First-principles data

1. orthorhombic CeCuIn2 in No. 63: GGA-PBEsol E_f -0.27 eV/atom
2. monoclinic NiSn2P3 in No. 8: GGA-PBEsol reflectance R at λ = 589 nm 45.68 %, refractive index at 589 nm 3.586, extinction coefficient at 589 nm 2.318, refractive index at 193 nm 1.143, extinction coefficient at 193 nm 2.299
3. cubic MnTcF6 in No. 225, spins alternating (111) planes: WC largest local magnetic moment (spin contribution) 4.438 μB
4. orthorhombic Co2Ir3Al4 in No. 47: GGA-PBEsol net magnetic moment μ 0.39 μB/atom
5. hexagonal Y3Rh2PtIn3 in No. 189: PET-OMat-S (machine-learned potential) bulk modulus B0 92 GPa
6. orthorhombic CSi5 in No. 21, +4.5% biaxial strain in the (010) plane: GGA-PBEsol strain energy 37.71 meV/atom, avg. in-plane stress (+ = tension) 7.725 GPa
7. cubic SmIr3B in No. 221, +1.5% biaxial strain in the (001) plane: GGA-PBEsol average volume per atom 15.2 Å^3/atom
8. tetragonal AuCu3 in No. 139, +4.5% uniaxial strain along [001]: r²SCAN average Poisson strain -1.711 %
9. NaCl-type RbH: PBEsol+D3(BJ) average volume per atom 24.2 Å^3/atom; vs measured: volume 27.35 Å³/atom (298 K, diffraction)
10. cubic Sc2GeS4 in No. 227, on the lattice of Sc2GeSe4: GGA-PBEsol calculated direct band gap 1.326 eV
11. orthorhombic Sc2Co2Al in No. 71: OFR2 E_f -0.46 eV/atom
12. hexagonal Lu6IrTeSe in No. 190: PET-MAD-S 1.6 (machine-learned potential) E_f -0.94 eV/atom
13. coesite (SiO2), +1.6% biaxial strain in the (010) plane, other dimensions held: GW (G0W0@r2SCAN) calculated band-gap energy 8.78 eV; vs measured: unstrained SiO2 (phase not stated): band gap 9.0 eV (300 K)
14. Sn5GeC4 in Cm: MACE-MPA-0 (machine-learned potential) minimum optical phonon frequency ω_min at the Γ point (imaginary modes negative) 53.81 cm-1
15. MgCd2HgS4 in P3m1: PET-OMat-S (machine-learned potential) VRH shear modulus G 17.52 GPa, Hill Young's modulus EH 47.30 GPa, elastic stiffness coefficient c11 76.82 GPa, elastic stiffness coefficient c12 43.75 GPa, elastic stiffness coefficient c13 37.03 GPa, elastic stiffness coefficient c33 83.68 GPa
16. ReF6 in R-3: r2SCAN+D3(BJ) largest local magnetic moment (spin contribution) 0.530 μB
17. Hf2RuPdP2 in Ama2: GGA-PBEsol E_f -0.81 eV/atom
18. Sr4Li3AgTe4F4 in I-42m: HSE calculated band-gap energy 3.32 eV
19. orthorhombic NbPdSi in No. 62, +1% biaxial strain in the (001) plane: GGA-PBEsol density of electronic states g(E) within roughly 0.4 eV on either side of the Fermi level 0.567 states/eV per atom, strain energy 3.060 meV/atom, avg. in-plane stress (+ = tension) 3.318 GPa
20. monoclinic Mn7Fe2O6 in No. 12: GGA-PBEsol (remark: doubtful) E_f -0.97 eV/atom
21. cubic NaBa2O6At in No. 225, -1.2% uniaxial strain along [001]: r²SCAN average volume per atom 15.2 Å^3/atom
22. NbW2CoAl2 in Pmma: HSE E_f 0.06 eV/atom
23. LaCoGe3 in I4mm, +2% biaxial strain in the (001) plane: PBEsol+DMFT largest paramagnetic-state d-shell local moment at long times 0.093 μB, largest unscreened (instantaneous) d-shell local moment 1.381 μB, QP mass enhancement 1.150
24. LaNi7O12 in Im-3, at 3 GPa: PBEsol+DMFT largest paramagnetic-state d-shell local moment at long times 1.113 μB, largest unscreened (instantaneous) d-shell local moment 1.431 μB